trigonal ordered MoS0.5Se1.5 (P3m1), Sc on the Mo site (next to 6 Se), 1/8 substitution / PBE+D3(BJ) (remark: doubtful) / net spin moment of the cell: 0.146 μB / largest spin moment on one atom: 0.022 μB
Ti4CN3 (Pmmm) / DFT-PBEsol / density of states within about 0.4 eV of the Fermi level: 0.367 states/eV per atom
LiPdGa2 (Fm-3m), (110) surface, 4.4 Å film / rev-vdW-DF2 / density of states within about 0.2 eV of the Fermi level: 0.350 states/eV per atom
FeB-type HfSi (Pnma), (001) surface, 10.3 Å film / DFT-PBEsol / density of states within about 0.2 eV of the Fermi level: 0.600 states/eV per atom
orthorhombic Au3In2CuNi6 (Pmm2) / DFT-PBE (remark: doubtful: it includes the strain energy of another functional's geometry) / formation energy: 0.07 eV per atom
rock-salt ZnO (Fm-3m), (001) surface, 10.7 Å film / PW91 / calculated band gap: 0.85 eV; vs experiment: bulk ZnO (P63mc): band gap 3.3 eV (298 K)
monoclinic HfSi3O8 (C2) / MACE-MPA-0 (machine-learned potential) / volume: 17.7 Å³ per atom
monoclinic Sn2GeSe6 (C2/m), free-standing 2D crystal, number of layers: 2 / PBE+D3(BJ) / calculated smallest direct gap: 0.239 eV
rhombohedral ZnHgMg2Te4(11-20) surface (R3m), t_film = 4.6 Å / RPBE / ionization energy: 5.50 eV
chalcopyrite ZnSiP2 (I-42d) / DFT-PBE / formation energy: -0.33 eV per atom; vs experiment: formation enthalpy -123.9 kJ/mol
tetragonal ordered GaP0.8As0.2 (I-4) / HSE06@PBE / calculated widest gap near the Fermi level: 2.095 eV / calculated gap between filled and empty levels: 2.095 eV; vs experiment: GaP0.8As0.2 (alloy, F-43m): band gap 2.2 eV (300 K)
AgBiS2 (R-3m), (11-20) surface, 4.1 Å film / PBEsol+D3(BJ) / electron affinity: 3.19 eV
rhombohedral Zr7Ba2O16 (R-3), Hf on the Zr site (6-fold site), 1/7 substitution / HSE06@PBE / calculated widest gap near the Fermi level: 5.730 eV / calculated gap between filled and empty levels: 5.730 eV
Si3H, neutral Si vacancy (site 3 of 3) in a sheet, 32-atom cell, H-rich growth conditions / vdW-DF2 (remark: doubtful: it includes the strain energy of another functional's geometry) / formation energy: 3.15 eV
InGa3Al2Sb6 (P3m1), Hg substituting for Al (site 1 of 2), 25% Hg / DFT-r2SCAN / lattice constant a: 4.378 Å / lattice constant c: 21.98 Å / mean distance from the doped site to its 4 nearest neighbours: 2.789 Å / change in volume per atom: 0.967 %
B3NP2 (Imm2), (100) surface, 7.5 Å film / DFT-r2SCAN / ionization energy: 5.82 eV
AlZr3, (0001)-cut slab, ≈10-Å-thick layer / DFT-PBEsol / lattice constant a: 6.123 Å / mean distance to the nearest neighbour: 2.962 Å / height between the outermost atoms: 7.445 Å
kawazulite (Bi2Te2Se), free-standing 2D crystal, number of layers: 2 / DFT-r2SCAN / electron effective mass: 0.10 electron masses
NaH3SeO5 (Cc) / DFT-PBEsol / elastic Debye temperature: 307.7 K
orthorhombic ordered Ta0.6Nb0.4N (Amm2), S on the N site (site 2 of 5), doped with 20% sulfur / DFT-r2SCAN / lattice constant a: 2.925 Å / lattice constant b: 2.988 Å / lattice constant c: 26.96 Å / mean distance from the doped site to its 6 nearest neighbours: 2.496 Å / change in volume per atom: 8.978 %
orthorhombic VTa2C3(001) surface (Immm), t_film = 4.6 Å / DFT-PBE / work function: 4.14 eV
orthorhombic ordered W0.5Mo0.5Te2 (Pmn21), free-standing 2D crystal, number of layers: 3 / PBE+D3(BJ) / density of states within about 0.2 eV of the Fermi level: 0.251 states/eV per atom
monoclinic Ti2Sc2O7 (C2/m) / DFT-PBEsol / calculated band gap: 3.66 eV
cubic Ru2CrSi(110) surface (Fm-3m), t_film = 8.3 Å / DFT-PBEsol (remark: not the ground state) / surface energy: 2.65 J/m²
alpha-gallium mononitride(10-10) surface, t_film = 5.5 Å / r²SCAN+D4 / electron affinity: 3.68 eV; vs experiment: electron affinity 4.06 eV ((10-10) face, scanning tunnelling spectroscopy in vacuum)
MnS (R-3m) / r²SCAN+rVV10 / largest spin moment on one atom: 4.332 μB; vs experiment: MnS (α, Fm-3m): ordered moment 5 μB (for Mn, low temperature, neutron diffraction)
rhombohedral Mg6P3BrCl2 (R32) / PBE+D3(BJ) (remark: doubtful: it includes the strain energy of another functional's geometry) / formation energy: -0.92 eV per atom
SnGeBi2Sb2Te8, free-standing 2D crystal / DFT-PBEsol / mean distance to the nearest neighbour: 2.957 Å / height between the outermost atoms: 11.18 Å / lattice constant a: 4.261 Å / lattice constant b: 7.394 Å / mean distance from Ge to its 3 nearest neighbours: 2.790 Å / mean distance from Sn to its 3 nearest neighbours: 2.949 Å
monoclinic CdMgGa2In2O8 (Cm) / DFT (LDA) / volume: 12.1 Å³ per atom
cubic indium mononitride, neutral In vacancy, 32-atom simulation cell / DFT-PBE / net spin moment of the cell: 3.074 μB / largest spin moment on one atom: 0.590 μB
orthorhombic Al4TaTi(010) surface (Amm2), t_film = 5.9 Å / DFT-PBEsol / density of states within about 0.2 eV of the Fermi level: 0.616 states/eV per atom
TaWMoN3 (P3m1), Zr substituting for W, 1 in 4 / DFT-PBEsol / substitution energy: -3.49 eV